DFT results

Co (Fm3̄m) by EAM (force field) -> longitudinal speed of sound in a polycrystal 5.406 km/s, transverse speed of sound in a polycrystal 2.615 km/s, elastic Debye temperature 391.5 K; vs experimental value: Debye temperature 410 K (cubic); Co (P63/mmc): longitudinal speed of sound 5.827 km/s (298 K), transverse speed of sound 3 km/s
ScZr₂C₃ (I4/mmm), under biaxial strain of +1.5% in the (110) plane by DFT-LDA -> density of states within about 0.2 eV of the Fermi level 0.330 states/eV per atom, energy relative to the unstrained cell 8.036 meV/atom, mean in-plane stress, positive in tension 7.105 GPa
AgCd (Fd3̄m) by GGA-PBEsol -> lattice constant a 6.628 Å, density 10.05 g/cm³, mean distance to the nearest neighbour 2.870 Å
ordered GeS₁.₅Se₀.₅ (P3m1) by PBE+D3(BJ) -> density 4.443 g/cm³, mean distance to the nearest neighbour 2.447 Å, lattice constant a 3.456 Å, lattice constant c 23.15 Å, mean distance from the Ge site to its 6 nearest neighbours 2.455 Å